At the AM05 level, CaB6 (Pm-3m) shows a longitudinal sound speed in the polycrystalline material of 10.34 km s⁻¹, a transverse elastic wave velocity in the polycrystal of 5.838 km s⁻¹ and a θ_D from elastic constants of 894.9 K. In experiments on CaB6 (Pm-3m), the Debye temperature is 1085 K.
According to PET-MAD-S 1.6 (machine-learned potential), NaMoS3 (Pm-3m) has a longitudinal sound speed in the polycrystalline material of 5.992 km s⁻¹, a transverse elastic wave velocity in the polycrystal of 2.472 km s⁻¹ and a θ_D from elastic constants of 300.3 K.
At the PET-OMat-S (machine-learned potential) level, CrC (Fm-3m) shows a longitudinal sound speed in the polycrystalline material of 9.108 km s⁻¹, a transverse elastic wave velocity in the polycrystal of 5.317 km s⁻¹ and a θ_D from elastic constants of 862.9 K.
At the CHGNet 0.3.0 (machine-learned potential) level, Se (elemental selenium) (Pm-3m, #221) shows a longitudinal sound speed in the polycrystalline material of 4.202 km s⁻¹, a transverse elastic wave velocity in the polycrystal of 1.405 km s⁻¹ and a θ_D from elastic constants of 170.3 K. As measured, Se (P3221) has a Debye temperature of 152 K (in the low-temperature limit). As measured, Se (amorphous) has a longitudinal speed of sound of 1.83 km/s and a transverse speed of sound of 0.96 km/s (290 K).
At the GGA-PBEsol level, Al3Ga5P4As4 (Cm, #8) shows a longitudinal sound speed in the polycrystalline material of 5.793 km s⁻¹, a transverse elastic wave velocity in the polycrystal of 3.321 km s⁻¹ and a θ_D from elastic constants of 395.3 K.
According to PET-OMAD-S (machine-learned potential), rock salt strontium monoselenide (Fm-3m, #225) has a longitudinal sound speed in the polycrystalline material of 4.046 km s⁻¹, a transverse elastic wave velocity in the polycrystal of 2.398 km s⁻¹ and a θ_D from elastic constants of 255.2 K.
At the DFT-LDA level, Cu2O (Pn-3m) (remark: doubtful) shows a longitudinal sound speed in the polycrystalline material of 4.920 km s⁻¹, a transverse elastic wave velocity in the polycrystal of 0.653 km s⁻¹ and a θ_D from elastic constants of 97.01 K. Measurements on Cu2O (Pn-3m) find a longitudinal speed of sound of 4.5 km/s (single crystal) and a Debye temperature of 188 K.
According to PET-OMat-S (machine-learned potential), Ag2Mg3Te4 (P-43m, #215) has a longitudinal sound speed in the polycrystalline material of 3.206 km s⁻¹, a transverse elastic wave velocity in the polycrystal of 1.261 km s⁻¹ and a θ_D from elastic constants of 134.4 K.
At the PET-OMat-S (machine-learned potential) level, HfC (Fm-3m) (on the lattice of HfN) shows a longitudinal sound speed in the polycrystalline material of 6.593 km s⁻¹, a transverse elastic wave velocity in the polycrystal of 3.907 km s⁻¹ and a θ_D from elastic constants of 568.3 K. In experiments on unstrained HfC (Fm-3m), the Debye temperature is 553 K (from elastic constants, per gram-atom basis, average or preferred value).
According to SevenNet-l3i5 (machine-learned potential), SnS (tin(II) sulfide) (Fm-3m, #225) (with the lattice vectors of PbS) has a longitudinal sound speed in the polycrystalline material of 3.812 km s⁻¹, a transverse elastic wave velocity in the polycrystal of 2.119 km s⁻¹ and a θ_D from elastic constants of 233.9 K. Measurements on unstrained SnS (Pnma) find a longitudinal speed of sound of 3715 m/s (ultrasonic pulse echo) and a transverse speed of sound of 1701 m/s, or 1.701 km/s (ultrasonic pulse echo). Measurements on unstrained SnS (orthorhombic, Pnma) find a Debye temperature of 270 K (80 K).
At the MACE-MPA-0 (machine-learned potential) level, AgIrO3 (Fd-3m, #227) shows a longitudinal sound speed in the polycrystalline material of 4.518 km s⁻¹, a transverse elastic wave velocity in the polycrystal of 2.367 km s⁻¹ and a θ_D from elastic constants of 335.0 K.
According to SevenNet-l3i5 (machine-learned potential), SnCd4SiO8 (F-43m, #216) has a longitudinal sound speed in the polycrystalline material of 5.228 km s⁻¹, a transverse elastic wave velocity in the polycrystal of 2.252 km s⁻¹ and a θ_D from elastic constants of 318.8 K.